| formula | symmetry | system | method | remark | result | observed |
|---|---|---|---|---|---|---|
| P63mc ZnO(11-20) on I-42d CaGeN2(001) | - | - | r2SCAN+rVV10 with HSE06 band edges | - | valence-band edge of ZnO above that of CaGeN₂ -0.169 eV; conduction-band edge of ZnO above that of CaGeN₂ -1.66 eV | - |
| 2D heterostructure Mo₀.₇₅W₀.₂₅Se₂/WSeS | - | - | r2SCAN+rVV10 with HSE06 band edges | this method failed a lab check: barrier for holes | valence-band edge of WSeS above that of Mo₀.₇₅W₀.₂₅Se₂ -0.357 eV | - |
| monoclinic In₂Si₂O₇ | P2₁/c, no. 14 | - | r²SCAN | - | V/N 11.9 Å3/atom | In2Si2O7 (C2/m): volume 11.89 Å³/atom (300 K, diffraction) |
| Fm-3m Rh(111) on F-43m AlAs(111)A | - | - | r2SCAN+rVV10 with HSE06 band edges | this method failed a lab check: a barrier's change between two metals on one substrate | φBn 1.12 eV; φBp 0.861 eV | - |
| monoclinic ZrSi₂O₆ | C2/c, no. 15 | partner: Ru(0001), face: (1 1 -1) | r²SCAN | - | r2SCAN work of adhesion to Ru(0001) 0.69 J/m^2; ratio of work of adhesion to work of cohesion for the interface with Ru(0001) (DFT-r2SCAN) 0.12; interfacial energy with Ru(0001) (r2SCAN) 3.12 J/m^2 | - |
| junction between Ba₀.₅Ca₀.₅Hf₀.₂₅Sn₀.₇₅O₃ and PbTiO₃ on a (001) Ba₀.₅Pb₀.₅TiO₃ substrate | - | - | a dielectric-dependent hybrid + SOC | this method failed a lab check: barrier for electrons | conduction-band edge of PbTiO₃ above that of Ba₀.₅Ca₀.₅Hf₀.₂₅Sn₀.₇₅O₃ -1.13 eV | - |
| tetragonal LiCu₃ intermetallic | I4/mmm, no. 139 | (101) surface | r²SCAN | - | surface energy 1.33 J/m^2 | - |
| cubic YN(100) covered by body-centered cubic Nb(110) | - | - | r2SCAN+rVV10 | - | shortest distance across the interface 2.12 angstrom; interfacial dipole energy 1.94 eV | - |
| tetragonal Ca₄As₂O(001) deposited on rhombohedral Bi₂Te₃(0001) | - | - | r2SCAN+rVV10 with HSE06 band edges | - | valence-band edge of Ca₄As₂O above that of Bi₂Te₃ 0.769 eV; conduction-band edge of Ca₄As₂O above that of Bi₂Te₃ 2.37 eV | - |
| tetragonal TiGa₃(001) covered by orthorhombic TiSi(110), lattice match 2 | - | - | r2SCAN+rVV10 | - | W_sep 2.59 J/m^2; shortest distance across the interface 2.42 angstrom; Φ(TiSi) − Φ(TiGa₃) -0.228 eV | - |
| triclinic Li₂Cu₃ intermetallic | P-1, no. 2 | - | r²SCAN | - | elastic shear modulus 28 GPa; Young's modulus 74 GPa | - |
| fcc Cu(111) covered by tetragonal ZrS(001), lattice match 3 | - | - | r2SCAN+rVV10 | - | W_sep 1.42 J/m^2; shortest distance across the interface 2.36 angstrom; Φ(ZrS) − Φ(Cu) -1.48 eV | - |
| rhombohedral Th₃N₄(0001) covered by hexagonal Hf(0001) | - | - | r2SCAN+rVV10 | this method failed a lab check: work of separation | W_sep 3.04 J/m^2 | - |
| orthorhombic CdP₂(100) covered by body-centered cubic Li(100) | - | - | r2SCAN+rVV10 with HSE06 band edges | this method failed a lab check: a barrier's change between two metals on one substrate | φBn 0.624 eV; φBp 1.49 eV | - |
| monolayer ZrS3 on W(100) | - | - | r2SCAN+rVV10 with HSE06 band edges | the sheet didn't stay whole; this method failed a lab check: a barrier's change between two contacts, against spectra | φBn -0.0412 eV; φBp 2.07 eV | - |
| PtSi on InGaP2(110) | - | - | r²SCAN | - | interface energy per unit area 0.788 J/m^2 | - |
| hexagonal Ta₅N₆(0001) covered by face-centered cubic Ag(111) | - | - | r2SCAN+rVV10 | - | W_sep 2.25 J/m^2; shortest distance across the interface 2.89 angstrom; Φ(Ag) − Φ(Ta₅N₆) 0.428 eV | - |
| trigonal BaZnO₂(10-10) deposited on cubic Ge(111), lattice match 3 | - | - | r2SCAN+rVV10 with HSE06 band edges | - | valence-band edge of BaZnO₂ above that of Ge -2.10 eV; conduction-band edge of BaZnO₂ above that of Ge 1.21 eV | - |
| Fe4Si | I4/m | - | r²SCAN | - | net magnetic moment μ 2.01 μB/atom | - |
| hexagonal close-packed Lu(0001) covered by tetragonal Mo₃B₂(201) | - | - | r2SCAN+rVV10 | - | W_sep 3.98 J/m^2; shortest distance across the interface 2.51 angstrom; Φ(Mo₃B₂) − Φ(Lu) 1.18 eV | - |
| monolayer PtS2 on Ta2Se | - | - | r2SCAN+rVV10 | - | work per unit area to rigidly separate the interface 0.359 J/m^2; interface distance d 3.18 angstrom; contact work function 3.80 eV; E_vac(with sheet) − E_vac(without sheet) 0.957 eV | - |
| orthorhombic Mo₂C(010) covered by D0a Cu₃Al(100) | - | - | r2SCAN+rVV10 | - | W_sep 3.94 J/m^2; shortest distance across the interface 1.99 angstrom; Φ(Cu₃Al) − Φ(Mo₂C) 0.491 eV | - |
| cubic CdS(110) covered by B2 NdZn(110) | - | - | r2SCAN+rVV10 with HSE06 band edges | this method failed a lab check: a barrier's change between two metals on one substrate; 4f levels left out | φBn -0.0669 eV; φBp 2.18 eV | - |
| Hf3Si on amorphous HfO2 | - | - | r²SCAN | a learned potential made the glass | work function of the metal surface exposed by separating the interface 3.47 eV; unrelaxed Wad 3.58 J/m^2 | - |
| orthorhombic Sc₂Te₃(001) deposited on cubic InP(110) | - | - | r2SCAN+rVV10 with HSE06 band edges | - | valence-band edge of Sc₂Te₃ above that of InP 0.845 eV; conduction-band edge of Sc₂Te₃ above that of InP -0.208 eV | - |
| cubic PbSe(100) covered by L12 TmIn₃(100) | - | - | r2SCAN+rVV10 with HSE06 band edges | this method failed a lab check: a barrier's change between two metals on one substrate; 4f levels left out | φBp 0.948 eV | - |
| orthorhombic Si₂N₂O(110) deposited on monoclinic Bi₂O₃(010) | - | - | r2SCAN+rVV10 with HSE06 band edges | - | valence-band edge of Si₂N₂O above that of Bi₂O₃ -0.998 eV; conduction-band edge of Si₂N₂O above that of Bi₂O₃ 2.59 eV | - |
| R-3 CaPdF6(01-12) on R-3m Sr3V2O8(0001) | - | - | r2SCAN+rVV10 with HSE06 band edges | - | valence-band edge of CaPdF₆ above that of Sr₃V₂O₈ -2.69 eV; conduction-band edge of CaPdF₆ above that of Sr₃V₂O₈ -3.49 eV | - |
| cubic BaSe(100) covered by fcc Cu(100) | - | - | r2SCAN+rVV10 | - | shortest distance across the interface 2.51 angstrom; interfacial dipole energy 2.02 eV | - |
| wurtzite-derived Zn₂PN₃(100) covered by tetragonal MoO₂(101), lattice match 2 | - | - | r2SCAN+rVV10 | this method failed a lab check: work of separation | W_sep 1.97 J/m^2 | - |
| triclinic LiGeSe₂ | P-1, no. 2 | - | r²SCAN | - | formation enthalpy -0.74 eV/atom | - |
| trigonal Ge₂Sb₂Te₅(0001) covered by delafossite PtCoO₂(0001) | - | - | r2SCAN+rVV10 | this method failed a lab check: work of separation | W_sep 2.84 J/m^2 | - |